CsCl-type RuGa; r²SCAN; volume: 13.5 Å³ per atom; vs experiment: volume 13.64 Å³/atom (diffraction)